According to MACE-MPA-0 (machine-learned potential), CsYS2 (space group P6_3/mmc, #194) has an E_form of -1.8 eV/atom.
According to MS1, Mo3Co2Cu3 (space group R32) (remark: doubtful: a missing or small moment may come from starting with too little spin, or none) has an E_form of 0.4 eV/atom.
At the DFT-PBEsol level, Sn3Cu2AgS8 (space group R-3m, #166) shows an E_form of -0.4 eV/atom.
At the MGGAC level, InAlPAs (space group P3m1, #156) shows a hole conductivity effective mass (directional harmonic mean) of 0.318 m_0.
At the DFT (r2SCAN) level, CsCl-type FeAl (ε = +2% along [110], all other strain components zero) (remark: doubtful: the run may have ended in a false, metastable or unconverged electronic or spin state) shows a density of states within about 0.2 eV of the Fermi energy of 1.096 states/eV per atom, a Fermi velocity averaged over the Fermi surface of 3.296 10⁵ m/s, an electron spin polarization in an energy window around EF of -56.58 %, a highest spin magnetic moment among all atomic sites of 1.907 μB, a strain energy of 28.59 meV atom⁻¹ and an applied uniaxial stress (σ > 0 for tension) of -8.294 GPa. Experimentally, unstrained FeAl (Pm-3m) has an ordered moment of 0 μB (for Fe).
According to DFT (LDA), VSn2Pt2S10 (space group P-3m1) has a highest spin magnetic moment among all atomic sites of 1.039 μB.
According to SCAN, 6H-ZnS (+3% [11-20] uniaxial strain) has a hole conductivity effective mass (directional harmonic mean) of 0.435 m_0. As measured, unstrained ZnS (phase not stated) has a hole mass of 0.57 m_e (average weighted mass).
According to r²SCAN+rVV10, C5H4N2O3Se2 (space group P-1) (at 6 GPa) has a theoretical energy band gap of 1.8 eV.
According to WC, Sc2Ti6AsP3 (space group Amm2) has a density of states within about 0.4 eV of the Fermi energy of 0.799 states/eV per atom.
At the SevenNet-l3i5 (machine-learned potential) level, FePd4Ni4 (space group C2/m, #12) (biaxially strained by +1% in the (100) plane) shows a cell volume per atom of 13 Å^3/atom.
According to vdW-DF, LaRuC2 (space group P41) has a density of states within about 0.4 eV of the Fermi energy of 0.543 states/eV per atom.
At the r²SCAN+D3(BJ) level, C20H14N2 (space group P-1) (remark: doubtful: the cell isn't fully relaxed) shows a hole conductivity effective mass (directional harmonic mean) of 3.032 m_0.
At the BEEF-vdW level, MoRh6Ga (space group P4/mmm, #123) (-1.2% [100] uniaxial strain) shows a theoretical energy band gap of 0.0 eV.
According to PET-OMat-S (machine-learned potential), Mn4Co3Ni (space group Amm2, #38) has an incompressibility of 162 GPa.
According to PET-OMat-S (machine-learned potential), KRuF6 (space group R-3, #148) has a lowest zone-centre optic mode frequency (negative when imaginary) of 44.93 cm⁻¹.
At the SCC-DFTB+LJ (tight binding) level, C18H14O2S2 (space group P-1) (at 1 GPa) (remark: doubtful) shows an electron band mass of 3.59 m_0.